HSE06+D3 run on Br6PoRu in P-31c finished: volume = 29.0 Å3/atom
r2SCAN+rVV10 run on copper gallium rhodium sulfide CuGa2RhS5 in Pm finished: total magnetic moment per atom = 0.00 Bohr magnetons per atom
r²SCAN run on W in Pm-3n finished: theoretical density = 18.92 g/cm^3, cohesive energy per atom = 7.86 eV/atom, total DOS at the Fermi energy = 0.302 per eV per atom; vs experiment: density = 19 g/cm³ (β-W (A15), X-ray density from lattice constant); W (bcc, Im-3m): cohesive energy = 200 kcal/mol
r²SCAN run on Cr3PtN in P-4m2 finished: maximum atomic magnetic moment μ_max = 2.47 μ_B, magnetisation μ0M = 0.00 T, absolute spin polarisation at the Fermi level = 0.00 %, energy by which FM order is favored over the best competing order = -366 meV per magnetic atom
r2SCAN+rVV10 run on S3SeSn4 in R3 finished: theoretical density = 5.15 g/cm^3, signed distance to the hull of all other phases (positive above) = 50 meV/atom, cohesive energy per atom = 3.69 eV/atom
a learned potential, Reuss's bound at 300 K, on a structure that the potential relaxed and DFT didn't run on Ni6CoMn8O23F in P1 finished: KR (300 K, MLIP) = 200.5 GPa
a Pourbaix diagram (r2SCAN, with tabulated energies of ions and oxides) run on orthorhombic CoTe2 finished: maximum percentage of non-O, non-H atoms lost to dissolution or gas evolution at pH 0 from −0.2 to 0.2 V = 33 %, Pilling–Bedworth ratio for the O-containing solids formed at the material's least stable point from −0.2 to 0.2 V at pH 0 = 0.00, largest thermodynamic driving force for aqueous decomposition at pH 0 over the −0.2 to 0.2 V potential window = 0.30 eV/atom
r²SCAN run on Cu2GeO5Pd in P-1 finished: volume = 10.6 Å3/atom
r²SCAN run on LaRh3B2 in P6/mmm finished: total magnetic moment per atom = 0.00 Bohr magnetons per atom
r²SCAN run on MgTa2Mn in P4/mmm finished: volume = 17.6 Å3/atom
r²SCAN run on Cs2Ag4CdFe6F26 in R-3m (remark: the magnetic order is undecided) finished: total magnetic moment per atom = 0.00 Bohr magnetons per atom
r2SCAN+rVV10 run on aluminum titanium telluride Al2TiTe5 in C2/m finished: volume = 30.4 Å3/atom
r²SCAN run on copper titanium selenide CuTiSe2 in Cm finished: bulk modulus K = 81 GPa
r2SCAN+rVV10 run on AsBrO4Te in Pnma finished: theoretical band-gap energy = 3.58 eV
r²SCAN run on nickel molybdenum nitride Ni3Mo2N4 in P-31m finished: theoretical band-gap energy = 0.00 eV
r²SCAN run on titanium gallium boride Ti4GaB6 in P-6m2 finished: formation energy = -1.00 eV/atom
r2SCAN+U+rVV10 run on TiCO3 in R-3c finished: theoretical band-gap energy = 1.53 eV
r²SCAN run on VFeRuGe in F-43m finished: modulus of rigidity (G) = 76 GPa, Young's modulus E = 205 GPa
r2SCAN+DMFT at 600 K with a fixed double counting, paramagnetic run on hexagonal Laves phase Be2Fe, double counting: fixed, bands: r2scan, kelvin: 600 finished: DMFT bandgap Eg in the PM phase = 0.0 eV, largest long-lived local moment along one axis in paramagnetic DMFT = 0.90 μ_B, maximum instantaneous local moment along a single axis (DMFT) = 1.88 μ_B; vs experiment: Be2Fe (P63/mmc): band gap = 0 eV (a metal, no gap)
r2SCAN+U run on KCuNiF6 in P4/nmm, (110) surface (remark: may be polar) finished: γ_surf = 0.58 J/m²
r²SCAN run on Sc2ZrSnO6 in R3 finished: bulk modulus K = 149 GPa
r²SCAN run on Ru2WO6 in P21/c (remark: the magnetic order is undecided) finished: total magnetic moment per atom = 0.05 Bohr magnetons per atom
r²SCAN run on magnesium iron indium nitride Mg3FeInN4 in P21/c finished: total magnetic moment per atom = 0.00 Bohr magnetons per atom
SCAN run on Be37Si5P26 in C222 finished: formation energy = -0.30 eV/atom
r²SCAN run on vanadium germanide VGe in P213, (110) face finished: γ_surf = 1.69 J/m²
the learned potential PET-MAD, at its own relaxed structure and not DFT's run on FO4PSn2 in P21/c finished: MLIP-relaxed volume = 18.02 Å3/atom, MLFF-predicted E_form after MLFF relaxation = -2.042 eV/atom, ML-potential decomposition energy (negative if stable, all structures relaxed with the same potential) = 29 meV/atom
r²SCAN run on CuZr2O5 in P-1 finished: maximum atomic magnetic moment μ_max = 0.61 μ_B, magnetisation μ0M = 0.00 T, energy by which FM order is favored over the best competing order = -60.1 meV per magnetic atom
r2SCAN+rVV10 run on As2GeSe5 in C2 finished: volume = 26.3 Å3/atom
r²SCAN run on manganese indium oxide MnInO3 in P63cm finished: formation energy = -1.97 eV/atom
r²SCAN run on Ti7Mn8Sn5 in I-4m2 finished: formation energy = -0.26 eV/atom
r²SCAN run on SrScAlTiO6 in Pc finished: total magnetic moment per atom = 0.00 Bohr magnetons per atom
r2SCAN+rVV10 run on gold bismuth sulfide AuBi2S in P4/mmm, no spin finished: formation energy = -0.08 eV/atom